First-principles data

We ran vdW-DF-cx on cubic NbC and found that its density of states within about 0.2 eV of the Fermi energy is 0.367 states/eV per atom and its mean carrier speed at the Fermi energy is 8.082 10⁵ m/s. When ZrWGe2 (P-6m2) is calculated with optB88-vdW, the density of states within about 0.2 eV of the Fermi energy is 0.899 states/eV per atom and the mean carrier speed at the Fermi energy is 3.698 10⁵ m/s. Experiment gives TaC (Fm-3m) a plasma energy of 7.9 eV (fit to optical phase data). We ran AM05 on rock-salt TaC (Fm-3m) and found that its density of states within about 0.2 eV of the Fermi energy is 0.306 states/eV per atom, its mean carrier speed at the Fermi energy is 9.860 10⁵ m/s, its ħω_p (directional average) is 8.317 eV and its direction-averaged resistivity scaling figure of merit (ρ0λ) is 6.946 10⁻¹⁶ Ω m². We ran PBE on NbRhCoAl (P4mm) and found that its density of states within about 0.2 eV of the Fermi energy is 0.678 states/eV per atom and its mean carrier speed at the Fermi energy is 4.138 10⁵ m/s. We ran PBE on LiGa (Fd-3m) (remark: doubtful) and found that its density of states within about 0.2 eV of the Fermi energy is 0.148 states/eV per atom. We ran r2SCAN on HfZr2NbN4 (P-6m2) and found that its density of states within about 0.2 eV of the Fermi energy is 0.352 states/eV per atom, its modulus of rigidity (Hill average) is 161.7 GPa, its VRH-averaged elastic modulus E is 406.4 GPa, its C11 is 525.9 GPa, its C12 is 152.7 GPa and its C13 is 149.7 GPa. When C15 ZrMo2 (Fd-3m) ((001) plane strained biaxially by +2.4%, remaining dimensions unchanged) is calculated with PBEsol, the density of states within about 0.2 eV of the Fermi energy is 0.572 states/eV per atom, the ħω_p (directional average) is 4.876 eV, the intraband plasma frequency ωp (E ∥ ab) is 4.907 eV, the ħω_p,c is 4.814 eV, the direction-averaged resistivity scaling figure of merit (ρ0λ) is 12.14 10⁻¹⁶ Ω m² and the basal-plane resistivity scaling figure of merit (ρ0λ) is 12.04 10⁻¹⁶ Ω m². When WMoIrPt (Pmm2) (lattice fixed to that of WMoIrCu) is calculated with r2SCAN, the density of states within about 0.2 eV of the Fermi energy is 0.453 states/eV per atom, the mean carrier speed at the Fermi energy is 5.907 10⁵ m/s, the ħω_p (directional average) is 5.763 eV and the direction-averaged resistivity scaling figure of merit (ρ0λ) is 9.614 10⁻¹⁶ Ω m². When Li3Au (Fm-3m) (under uniaxial strain of +3% in the [001] direction, other dimensions fixed) is calculated with SCAN, the density of states within about 0.2 eV of the Fermi energy is 0.295 states/eV per atom, the mean carrier speed at the Fermi energy is 7.840 10⁵ m/s, the elastic strain energy is 1.845 meV/atom and the σ (uniaxial, tension positive) is 1.236 GPa. Experiment gives ZrN (Fm-3m) a plasma energy of 7.35 eV (film, 295 K, Drude-Lorentz fit to published optical spectra), a plasma energy of 8.07 eV (film, 295 K, Drude-Lorentz fit to published optical spectra) and a plasma energy of 8.07 eV (at room temperature, by spectroscopic ellipsometry, on an epitaxial film). We ran PBEsol on rock-salt ZrN ((001) plane strained biaxially by -1%) and found that its density of states within about 0.2 eV of the Fermi energy is 0.321 states/eV per atom, its mean carrier speed at the Fermi energy is 10.43 10⁵ m/s, its ħω_p (directional average) is 9.013 eV, its intraband plasma frequency ωp (E ∥ ab) is 9.058 eV, its ħω_p,c is 8.922 eV and its direction-averaged resistivity scaling figure of merit (ρ0λ) is 6.539 10⁻¹⁶ Ω m². When WC-type NbN (P-6m2) (+1% strain applied along the [11-20] axis) is calculated with r2SCAN, the density of states within about 0.2 eV of the Fermi energy is 0.083 states/eV per atom, the elastic strain energy is 1.658 meV/atom and the σ (uniaxial, tension positive) is 4.935 GPa. We ran PBEsol on rock-salt LuS (Fm-3m) and found that its density of states within about 0.2 eV of the Fermi energy is 0.404 states/eV per atom, its mean carrier speed at the Fermi energy is 9.639 10⁵ m/s, its ħω_p (directional average) is 7.418 eV and its direction-averaged resistivity scaling figure of merit (ρ0λ) is 9.194 10⁻¹⁶ Ω m². When ZrWC (P3m1) is calculated with PBEsol, the density of states within about 0.2 eV of the Fermi energy is 0.575 states/eV per atom, the mean carrier speed at the Fermi energy is 2.113 10⁵ m/s, the modulus of rigidity (Hill average) is 67.78 GPa, the VRH-averaged elastic modulus E is 185.2 GPa, the C11 is 397.5 GPa and the C12 is 157.1 GPa. We ran PBEsol on VNbCB (P3m1) and found that its density of states within about 0.2 eV of the Fermi energy is 0.455 states/eV per atom, its mean carrier speed at the Fermi energy is 5.319 10⁵ m/s, its modulus of rigidity (Hill average) is 158.8 GPa, its VRH-averaged elastic modulus E is 400.6 GPa, its C11 is 439.7 GPa and its C12 is 199.9 GPa. We ran PBEsol on TiRu (Pm-3m) (lattice fixed to that of VRu) and found that its density of states within about 0.2 eV of the Fermi energy is 0.252 states/eV per atom, its mean carrier speed at the Fermi energy is 7.945 10⁵ m/s, its ħω_p (directional average) is 5.540 eV and its direction-averaged resistivity scaling figure of merit (ρ0λ) is 12.59 10⁻¹⁶ Ω m². When Ti2NbC2N (I4mm) is calculated with r2SCAN, the density of states within about 0.2 eV of the Fermi energy is 0.341 states/eV per atom, the modulus of rigidity (Hill average) is 208.0 GPa, the VRH-averaged elastic modulus E is 502.8 GPa, the C11 is 566.1 GPa, the C12 is 172.8 GPa and the C13 is 135.1 GPa.